Rb2Hg2PdBr8 (C2/m): theory against experiment

### Volume
| source | value | notes |
|---|---|---|
| experiment | 31.24 Å³/atom | diffraction |
| r²SCAN+rVV10 | 31.09 Å³/atom | calculated |
| DFT (PBE) | 36.55 Å³/atom | calculated |